Calculated properties

compound, symmetry, case, functional, remark, result, lab value
Sc₅Ge₃, P6₃/mcm, under biaxial strain of +1.5% in the (0001) plane, PET-OMAD-S (machine-learned potential), -, cell volume per atom 20.0 Å³/atom, -
MnFe4Co4Ni, P4mm, -, r²SCAN, doubtful, reflectivity at 589 nm 61.75 %; real part of the complex refractive index at 589 nm 2.897; extinction coefficient k at 589 nm 3.887; real part of the complex refractive index at 193 nm 0.947; extinction coefficient k at 193 nm 1.917, -
Te, P3₁21, shear strain of +3.6% between the [112̄0] and [11̄00] directions, HSE06, doubtful: the cell may not be fully relaxed, average nearest-neighbor distance 2.792 Å; shortest Te–X distance (X in the first shell) 2.790 Å; longest Te bond length in the first coordination shell 2.801 Å, -
Cs2CaCd2Te4, C2/m, -, r²SCAN, -, lattice constant a 17.55 Å; cell length b 4.660 Å; unit-cell parameter c 9.024 Å; ρ_calc 4.931 g/cm3; average nearest-neighbor distance 3.104 Å; β (conventional cell) 108.2 degrees, -
V₂Se₃Te, P6̄m2, -, rev-vdW-DF2, -, cell volume per atom 21.2 Å³/atom, -
P, Pa3̄, -, r²SCAN+D3(BJ), -, lattice constant a 6.542 Å; ρ_calc 1.470 g/cm3; average nearest-neighbor distance 1.891 Å; minimum P–neighbor distance d_min 1.891 Å, P (molecular P4): density = 1.82 g/cm³
Bi₂O₃, P31c, under biaxial strain of -3.6% in the (0001) plane, GGA-PBEsol, -, out-of-plane strain normal to (0001) 0.997 %, -
AlGa, Pm3̄m, -, MACE-MPA-0 (machine-learned potential), -, enthalpy of formation 0.07 eV per atom, -
Pt₅Ni₄Au, P4/mmm, -, EAM (force field), -, bulk modulus 209 GPa, -
PdNi₂Si₂, I4/mmm, -, SevenNet-0 (machine-learned potential), -, enthalpy of formation -0.43 eV per atom, -
Pt₄AgPdPb₂, C2/m, at the lattice parameters of Pt₄AgPdGe₂, GGA-PBEsol, -, DOS near E_F (about ±0.2 eV) 0.331 states/eV per atom, -
La₄RhAg₃, Pmm2, under biaxial strain of -2.25% in the (100) plane, mBEEF, -, theoretical band gap E_g 0.00 eV, -
V₂RhPd, P4/mmm, -, HISS, -, DOS near E_F (about ±0.2 eV) 0.606 states/eV per atom; ⟨v_F⟩ 5.324 10⁵ m/s, -
In₂Al₃P₄Sb, Imm2, -, DD-r²SCANH, -, theoretical direct band gap 1.809 eV, -
Cu3Au-type NbIr₃, -, -, optB88-vdW, -, DOS near E_F (about ±0.2 eV) 0.408 states/eV per atom; ⟨v_F⟩ 6.078 10⁵ m/s; G_H 200.4 GPa; VRH Young's modulus 495.9 GPa; elastic constant C11 516.7 GPa; elastic constant C12 213.1 GPa, -
RhCuAl₂, P4/mmm, -, GGA-PBEsol, -, softest optical mode frequency at q = 0 (negative if unstable) 134.7 cm⁻¹, -
RuPd₅, C2/m, +1.6% axial strain in the [100] direction, r²SCAN, -, longest Pd bond length in the first coordination shell 2.809 Å; mean lateral strain ε_lat -0.521 %, -
RhCo3Ni2Ga6, I4/mmm, +1.5% biaxial strain in the (110) plane, GGA-PBEsol, -, net magnetization 0.11 μB/atom, -
rock-salt CdTe, -, -, GGA-PBEsol, -, cell volume per atom 26.8 Å³/atom, CdTe (F-43m): volume = 34.01 Å³/atom (diffraction)
TiSHCl, R3m, -, HSE06+D3(BJ), -, CBM effective mass 1.34 m_0, -
Ga₄Al₃P₆As, R3m, under biaxial strain of +1% in the (101̄0) plane, r²SCAN, -, cell volume per atom 21.0 Å³/atom, -
Mg₂Co₂Pb, P4/mbm, -, r²SCAN, -, net magnetization 0.57 μB/atom, -
Ta₂Mo₅, C2/m, -, r²SCAN, -, lattice constant a 10.11 Å; cell length b 3.185 Å; unit-cell parameter c 7.120 Å; ρ_calc 12.31 g/cm3; average nearest-neighbor distance 2.736 Å; β (conventional cell) 98.09 degrees, -
Mn2RuIn, F-43m, -, MACE-MPA-0 (machine-learned potential), -, enthalpy of formation 0.16 eV per atom, -